With r2SCAN, we obtain for orthorhombic AgAu5In2 (space group Pmm2, orthorhombic) a calculated energy gap of 0.0 eV.
Calculations on InAlB2P4 (space group P3m1) with r2SCAN yield a cell volume per atom of 17 Å³ per atom.
With HSE06, we obtain for Mg3CdN2O (space group P4/mmm) a single-crystal elastic constant C33 of 325.8 GPa, a single-crystal elastic constant C44 of 34.34 GPa, a Poisson's ratio (Voigt–Reuss–Hill average) of 0.288, an isotropic aggregate V_P of 6.700 km/s, a transverse wave speed c_T in a polycrystalline solid of 3.655 km/s and a Debye temperature from elastic constants of 532.8 K.
Calculations on HfO2 (space group Pca21) with r2SCAN yield a Hill-averaged shear modulus G_H of 123.0 GPa, a VRH Young's modulus of 313.0 GPa, a Poisson's ratio (Voigt–Reuss–Hill average) of 0.272, an isotropic aggregate V_P of 6.087 km/s and a transverse wave speed c_T in a polycrystalline solid of 3.405 km/s. In the lab, HfO2 (P21/c) shows a shear modulus of 109.2 GPa (powder, sonic resonance at room temperature) and a Young's modulus of 283.6 GPa (powder, sonic resonance at room temperature). In the lab, HfO2 (phase not stated) shows a Poisson's ratio of 0.25 (bulk value).